DFT results

LAK predicts that CuPt-ordered InGaAs2 [R3m] (+2.4% biaxial strain in the (0001) plane) has a cell volume per atom of 28.0 Å3/atom. MACE-MPA-0+D3(BJ) (machine-learned potential) predicts that monoclinic In3Ga2As5 [Cm, #8] (under biaxial strain of -2% in the (100) plane) has a cell volume per atom of 25.8 Å3/atom. DFT-PBEsol predicts that ZrN [P63/mmc] (+0.8% biaxial strain in the (0001) plane) has a cell volume per atom of 11.9 Å3/atom. In experiments on unstrained ZrN (Fm-3m), the volume is 11.99 Å³/atom (diffraction). SevenNet-0 (machine-learned potential) gives LaLuAl2O6 [I-42m] a cell volume per atom of 10.6 Å3/atom.